DFT (r2SCAN) run on tetragonal AlCoIrTi [P4mm], Cu dopant on an Ir site (Cu_Ir), site fraction 1/8 finished: substitutional energy = 1.3 eV
DFT (PBEsol) run on monoclinic LuRb3F6 [C2/m], O dopant on a F site (O_F) (3-fold site), site fraction 1/18 finished: net spin magnetization integrated over the cell = 1 μ_B, highest spin moment of any atom = 0.845 μ_B
hybrid DFT (HSE06) run on Pd3AsSe [C2/m], (001) surface, 12.8 Å film (remark: doubtful: it includes the strain energy of another functional's geometry) finished: surface energy σ = 0.5 J/m2
PET-OMAD-S (machine-learned potential) run on monoclinic Pt2SrAs2 [P21/c] finished: cell volume per atom = 20 Å³ per atom
hybrid DFT (HSE06) run on monoclinic BiSn5Mg6 [C2/m], Sb dopant on a Sn site (Sb_Sn) (site 3 of 3), site fraction 1/10 finished: substitutional energy = -0.1 eV
HISS run on trigonal manganese(II) fluorosulfate (MnS2O6F2) [P-3] finished: electron effective mass m* = 0.58 m_0
mBEEF run on monoclinic Ti3SiO8 [P2/m], Bi dopant on a Si site (Bi_Si), site fraction 1/4 (remark: doubtful: it includes the strain energy of another functional's geometry) finished: substitutional energy = 6.0 eV
TASK run on Li2CaI4 [C2/m], (110) surface, 4.3 Å film finished: ionisation energy = 6.8 eV
TM run on monoclinic Bi2Te2Se (0 1 0) [P21/m], 4.3 Å slab (remark: doubtful: it includes the strain energy of another functional's geometry) finished: surface energy σ = 0.3 J/m2
DFT (PBEsol) run on low quartz (silicon dioxide) finished: calculated largest gap near EF = 5.696 eV, calculated HOMO-LUMO energy gap ΔEHL = 5.696 eV; vs lab value: band gap 9.0 eV (quartz, approximate)
PET-MAD-S 1.6+D3(BJ) (machine-learned potential) run on Pd3V2S8 [P-3m1] (remark: doubtful: it relaxed to a cell whose proportions differ from the given one's by over 8%) finished: lowest zone-center optical phonon frequency (negative if imaginary) = 79.02 cm⁻¹
N12 run on tetragonal CrGeO4 (1 1 0) [I41md], 8.8 Å slab finished: work function Φ = 6.7 eV
hybrid DFT (HSE06) run on La2CoAlO6 [R-3], (11-20) surface, 10.7 Å film finished: surface energy σ = 1.4 J/m2
DFT (PBEsol) run on Au3Cu [Pm-3m], Hf substituting for Au, 3.7% Hf finished: average DOS within approximately ±0.4 eV of the Fermi level = 0.310 states/eV per atom
hybrid DFT (HSE06) run on delafossite CoPdO2, Re dopant on a Co site (Re_Co), site fraction 1/7 (remark: doubtful) finished: substitutional energy = 1.7 eV
MS-PBEl run on monoclinic RhSbO4 (0 1 0) [P21/c], 4.6 Å slab finished: ionisation energy = 7.3 eV
DFT (r2SCAN) run on tetragonal Pt2Hf (1 1 0) [I4/mmm], 12.1 Å slab finished: surface energy σ = 1.5 J/m2
hybrid DFT (HSE06) run on Pd13In3 [Amm2], Cd substituting for In (next to 1 In and 11 Pd), 1 in 6 finished: substitutional energy = 0.9 eV
GAM run on monoclinic VAlSrO5 [C2/c], neutral vanadium vacancy defect (Va_V), 32 atoms per supercell, pure elements as reference (remark: doubtful: it includes the strain energy of another functional's geometry) finished: defect formation energy = 11.0 eV
DFT (r2SCAN) run on cubic AgAuCa2 [Fm-3m], neutral Ag vacancy defect (Vac_Ag), supercell of 32 atoms finished: average DOS within approximately ±0.4 eV of the Fermi level = 0.617 states/eV per atom
hybrid DFT (HSE06) run on orthorhombic copper germanium sulfide (Cu2GeS3) [Cmc21], (1 0 0) surface plane, 11.0 Å slab finished: ionisation energy = 5.7 eV
hybrid DFT (HSE06) run on tetragonal CoYSb2 (1 0 1) [P4/nmm], 7.8 Å slab (remark: doubtful: it includes the strain energy of another functional's geometry) finished: surface energy σ = 0.8 J/m2
PBEsol+DMFT run on tetragonal Cr5MgSe8 [I-4m2], Mo dopant on a Cr site (Mo_Cr) (4-fold site), site fraction 1/10 finished: largest screened d-shell local moment in the paramagnetic phase = 4.503 μ_B, max. instantaneous d moment = 4.565 μ_B
PET-OMAD-S (machine-learned potential) run on rhombohedral Al4PtRu [R-3m] finished: elastic tensor component C44 = 49.33 GPa, ν (Hill average) = 0.330, isotropic aggregate VP = 5.292 km/s, shear sound speed (polycrystalline) = 2.665 km/s, elastic Debye temperature θD = 347.4 K
M05-2X run on Ba2WO5 [Pnma], Ti substituting for W, 1 in 4 (remark: doubtful) finished: calculated largest gap near EF = 5.237 eV; vs lab value: undoped Ba2WO5 (Pnma): band gap 3.9 eV (powder, UV-vis diffuse reflectance)
r²SCAN+D3(BJ)+SOC run on monoclinic Pt8LaSr3 [Cm], neutral Pt vacancy defect (Vac_Pt) (site 1 of 4), 36 atoms per supercell, pure elements as reference (remark: doubtful: it includes the strain energy of another functional's geometry) finished: defect formation energy = 2.4 eV
hybrid DFT (HSE06) run on monoclinic In6NiRh5 [P2/m], neutral antisite Ni on the In sublattice (Ni_In) (next to 6 In, 2 Ni and 6 Rh), 24 atoms per supercell, pure elements as reference (remark: doubtful: it includes the strain energy of another functional's geometry) finished: defect formation energy = 1.6 eV
DFT (r2SCAN) run on PtSe2Br2, neutral Se-on-Br antisite in a sheet, 20-atom cell (remark: doubtful) finished: ionisation energy = 6.1 eV
r²SCAN+rVV10 run on α-SrSiO3 [C2/c], Nb substituting for Si (site 2 of 2), 1 in 6 finished: net spin magnetization integrated over the cell = 1 μ_B, highest spin moment of any atom = 0.432 μ_B
PET-OMat-S (machine-learned potential) run on Cd4Se3Te [Amm2], neutral Cd vacancy (next to 4 Se), 32-atom cell, from the pure elements finished: defect formation energy = 2.9 eV
DFT (PBEsol) run on orthorhombic Cu2RhCo3Mo2 [C222] (remark: doubtful: it relaxed to a cell whose proportions differ from the given one's by over 8%) finished: compression modulus = 264 GPa
DFT (PBEsol) run on tetragonal Ni6Fe (1 0 0) [I4/mmm], 3.7 Å slab finished: work function Φ = 4.5 eV